HSE06 gives BaLaCuS3 (space group P21/m) an atomic volume of 26.3 Å³/atom.
r2SCAN predicts that orthorhombic TaTiIr10 (space group Pmmm) (1/1 superlattice) has an atomic volume of 14.6 Å³/atom.
As measured, LaAuO3 (Pbcm) has a volume of 15.02 Å³/atom (diffraction). r2SCAN gives orthorhombic LaAuO3 (space group Ama2) an atomic volume of 15.1 Å³/atom.
r2SCAN predicts that hexagonal AgCu6In (space group P-6m2) has an atomic volume of 13.4 Å³/atom.
r2SCAN gives SrMg2AsP (space group Cmmm) (1 + 1 superlattice) an atomic volume of 23.5 Å³/atom.
r2SCAN predicts that tetragonal InGa3N2As2 (space group P-4m2) has an atomic volume of 17.4 Å³/atom.
As measured, GdVO4 (I41/amd) has a volume of 13.63 Å³/atom (diffraction). PET-OMat-S (machine-learned potential) gives GdVO4 (space group I41/amd) an atomic volume of 14.2 Å³/atom.
PET-OMAD-S (machine-learned potential) gives MoW (space group P4/nmm) (2 + 2 superlattice) an atomic volume of 15.5 Å³/atom.
PBEsol gives tetragonal RhAl2Cu2 (space group P4/m) (1/1 superlattice) an atomic volume of 12.8 Å³/atom.
r2SCAN gives trigonal Ba2PtCuBiSb (space group P3m1) (2/2 superlattice) an atomic volume of 30.5 Å³/atom.
PBEsol predicts that Pt2Mo-type MoNi2 has an atomic volume of 11.9 Å³/atom.
PET-OMat-S (machine-learned potential) gives tetragonal VZnCd2 (space group P4/mmm) an atomic volume of 18.0 Å³/atom.
PBEsol gives monoclinic Ti6TeS (space group C2/m) (2/2 superlattice) an atomic volume of 16.2 Å³/atom.
PBEsol gives cubic TaRu2In (space group Fm-3m) an atomic volume of 15.6 Å³/atom.
PBEsol gives orthorhombic Ta4ReWCr2 (space group Pmm2) an atomic volume of 15.3 Å³/atom.
r2SCAN predicts that tetragonal Sr4CaCdN2Bi2 (space group P4/mmm) (1/1 superlattice) has an atomic volume of 26.2 Å³/atom.
r2SCAN gives monoclinic La2AgAuO4 (space group P2) (2/2 superlattice) an atomic volume of 18.2 Å³/atom.
r2SCAN+rVV10 gives orthorhombic BaSrNi2Zn2Si2Ge2 (space group C222) (1/1 superlattice) an atomic volume of 18.8 Å³/atom.
r2SCAN gives BaSrCuO3 (space group Pmmn) (2 + 2 superlattice) an atomic volume of 15.7 Å³/atom.
Experimentally, Pt3Ag (Pm-3m) has a volume of 14.83 Å³/atom (diffraction). EAM (force field) gives L12 Pt3Ag an atomic volume of 15.1 Å³/atom.
MACE-MPA-0 (machine-learned potential) predicts that trigonal Cr3Fe3N2 (space group P312) (2/2 superlattice) has an atomic volume of 10.0 Å³/atom.
As measured, LuTaO4 (P2/c) has a volume of 11.92 Å³/atom (diffraction). SevenNet-l3i5+D3(BJ) (machine-learned potential) gives fergusonite lutetium tantalate (space group C2/c) an atomic volume of 11.8 Å³/atom.
r2SCAN predicts that rhombohedral Pd6AlIn (space group R-3m) (2/2 superlattice) has an atomic volume of 15.3 Å³/atom.
PBEsol gives rhombohedral Sc2SbS (space group R-3m) an atomic volume of 20.4 Å³/atom.